Computed values

Formula, Symmetry, System, Method, Remark, V/N [A^3/atom], lab value
PtPd2Cd, C2/m, +1.5% biaxial strain in the (100) plane, DFT (PBEsol), -, 15.9, -
cesium-I, -, -, MS2, -, 120.1, "volume 111.66 Å³/atom (78 K, diffraction)"
Al₈N₅P₃, P3m1, -, PET-OMat-S (machine-learned potential), -, 13.8, -
NaLiS₂, P3m1, -, MACE-MPA-0+D3(BJ) (machine-learned potential), -, 18.5, -
Fe₂CoPt, Pmmm, -, PET-OMat-S (machine-learned potential), doubtful: it relaxed to a cell whose proportions differ from the given one's by over 8%, 12.7, -
BiSb, R3m, -, PET-OMAD-S (machine-learned potential), -, 32.3, -
moncheite (platinum ditelluride), -, -, r2SCAN+rVV10, -, 25.1, volume 24.43 Å³/atom (diffraction)
GeSiCSn, P3m1, at a pressure of 8 GPa, DFT (PBEsol), -, 16.9, -
LaSbAl₂O₆, R32, -, DFT (PBEsol), -, 10.6, -
ReGa3, P42/mnm, -, PET-OMat-S (machine-learned potential), -, 19.0, -
WMoSTe3, P3m1, -1% uniaxial strain along [1-100], rVV10, -, 24.2, -
SnSi4CGe4, R3m, at 9 GPa, GFN1-xTB (tight binding), -, 19.5, -